Computed values

When C38-type MnAlGe (+1% uniaxial deformation along [001]) is calculated with r2SCAN-L, the computed electronic band gap is 0.00 eV. In experiments on unstrained MnAlGe (P4/nmm), the band gap is 0 eV (metallic, no gap).